{"compound": "NiTe", "space_group": "R3m", "method": "PBEsol", "remark": "without LO-TO splitting", "top zone-centre optical mode [cm-1]": 253}
{"compound": "half-Heusler HfPdSn", "space_group": "F-43m", "method": "PBEsol", "remark": "without LO-TO splitting", "top zone-centre optical mode [cm-1]": 192}
{"compound": "TeSO6", "space_group": "R-3", "method": "PET-MAD-S 1.6 (machine-learned potential)", "remark": "without LO-TO splitting", "top zone-centre optical mode [cm-1]": 815}
{"compound": "SrPbCdO2ICl", "space_group": "Cm", "method": "MACE-MPA-0 (machine-learned potential)", "remark": "without LO-TO splitting", "top zone-centre optical mode [cm-1]": 467}
{"compound": "ZnTl2F4", "space_group": "I4/mmm", "method": "PET-MAD-S 1.6 (machine-learned potential)", "remark": "without LO-TO splitting", "top zone-centre optical mode [cm-1]": 383}
{"compound": "cubic Laves phase Co2Ti", "method": "r2SCAN", "remark": "without LO-TO splitting", "top zone-centre optical mode [cm-1]": 383}
{"compound": "InPdCuY", "space_group": "F-43m", "method": "BEEF-vdW", "remark": "without LO-TO splitting", "top zone-centre optical mode [cm-1]": 169}
{"compound": "In5GaAs6", "space_group": "C222", "method": "PET-MAD-S 1.6 (machine-learned potential)", "remark": "without LO-TO splitting", "top zone-centre optical mode [cm-1]": 232}
{"compound": "ReCaF6", "space_group": "R-3m", "system": "in the unit cell of SrReF6", "method": "PBEsol", "remark": "without LO-TO splitting", "top zone-centre optical mode [cm-1]": 600}
{"compound": "BeMgCd2Te4", "space_group": "P-42m", "method": "PBEsol", "remark": "without LO-TO splitting", "top zone-centre optical mode [cm-1]": 410}
{"compound": "Bi2Se3", "space_group": "P21/m", "method": "r2SCAN", "remark": "without LO-TO splitting", "top zone-centre optical mode [cm-1]": 176, "measured": "Bi2Se3 (rhombohedral, R-3m): highest zone-centre phonon = 174 cm⁻¹ (Raman spectroscopy)"}
{"compound": "SrBaSb2O4Cl2", "space_group": "Amm2", "method": "r2SCAN", "remark": "without LO-TO splitting", "top zone-centre optical mode [cm-1]": 603}
{"compound": "ZrSi5C4Ge2", "space_group": "P3m1", "method": "PET-MAD-S 1.6 (machine-learned potential)", "remark": "without LO-TO splitting", "top zone-centre optical mode [cm-1]": 856}
{"compound": "chalcopyrite GaCuSe2", "system": "+1% isotropic strain within the (100) plane", "method": "PBEsol", "remark": "without LO-TO splitting", "top zone-centre optical mode [cm-1]": 241, "measured": "unstrained GaCuSe2 (chalcopyrite, I-42d): highest zone-centre phonon = 273 cm⁻¹ (single crystal, E mode, Raman)"}
{"compound": "Cs2CaO2", "space_group": "P-3m1", "method": "r2SCAN", "remark": "without LO-TO splitting", "top zone-centre optical mode [cm-1]": 412}
{"compound": "MgAg2Al2", "space_group": "C2/m", "system": "at 1.5 GPa", "method": "r2SCAN", "remark": "without LO-TO splitting", "top zone-centre optical mode [cm-1]": 350}
{"compound": "InHgNaBr6", "space_group": "P312", "method": "PBEsol", "remark": "without LO-TO splitting", "top zone-centre optical mode [cm-1]": 177}
{"compound": "Rb2PbCd2S4", "space_group": "C2/m", "method": "r2SCAN", "remark": "without LO-TO splitting", "top zone-centre optical mode [cm-1]": 294}
{"compound": "Sn3S2Se4", "space_group": "P3m1", "system": "+1% axial strain along [0001] at fixed cross-section", "method": "rVV10", "remark": "without LO-TO splitting", "top zone-centre optical mode [cm-1]": 290}
{"compound": "Pt4VMnHf2", "space_group": "Cmmm", "method": "PET-OMat-S (machine-learned potential)", "remark": "without LO-TO splitting", "top zone-centre optical mode [cm-1]": 217}
{"compound": "Al5RhTi", "space_group": "P4/mmm", "method": "HISS", "remark": "without LO-TO splitting", "top zone-centre optical mode [cm-1]": 368}
{"compound": "alpha-V2Zn2O7", "system": "+3% isotropic strain within the (001) plane", "method": "r2SCAN", "remark": "without LO-TO splitting", "top zone-centre optical mode [cm-1]": 966}
{"compound": "Mn3Pb", "space_group": "P63/mmc", "method": "HSE12s", "remark": "without LO-TO splitting", "top zone-centre optical mode [cm-1]": 182}
{"compound": "PdCa2O4", "space_group": "Cmmm", "method": "SevenNet-l3i5 (machine-learned potential)", "remark": "without LO-TO splitting", "top zone-centre optical mode [cm-1]": 496}